Computed values

Calculations on Sn2Si3Ge5 in R3m (-2.25% biaxial strain in the (11-20) plane) with DFT (PBE) yield a cell length a of 4.073 Å, a cell parameter along the c axis of 49.64 Å, a theoretical density of 4.701 g/cm3, a mean nearest-neighbour (NN) spacing of 2.451 Å, a minimum first-shell distance around Si of 2.379 Å and a maximum first-shell bond length around silicon of 2.488 Å.
Calculations on PdSeS in Pca2₁ with rev-vdW-DF2 yield a cell length a of 5.772 Å, a b lattice parameter of 5.675 Å, a theoretical density of 5.931 g/cm3, a mean nearest-neighbour (NN) spacing of 2.301 Å, a minimum first-shell distance around Se of 2.274 Å and a maximum first-shell bond length around selenium of 2.474 Å.
Calculations on Nb₂O₅ (niobium(V) oxide) in Cmmm (-1% [001] uniaxial strain) with DFT (PBEsol) yield a cell length a of 3.834 Å, a b lattice parameter of 13.04 Å, a cell parameter along the c axis of 3.815 Å, a theoretical density of 4.630 g/cm3, a mean nearest-neighbour (NN) spacing of 1.926 Å and a minimum first-shell distance around Nb of 1.899 Å. In experiments on unstrained Nb2O5 (phase not stated), the density is 4.47 g/cm³ (theoretical (fully dense)).
Calculations on cubic perovskite barium ruthenate in Pm3̄m (-1% [111] uniaxial strain) with DFT (PBEsol) yield a cell length a of 3.966 Å, a theoretical density of 7.627 g/cm3, a mean nearest-neighbour (NN) spacing of 2.145 Å, a minimum first-shell distance around Ba of 2.792 Å, a maximum first-shell bond length around barium of 2.816 Å and a mean lateral strain ε_lat of 0.289 %. In experiments on unstrained BaRuO3 (Pm-3m), a = 4.006 Å (powder X-ray diffraction).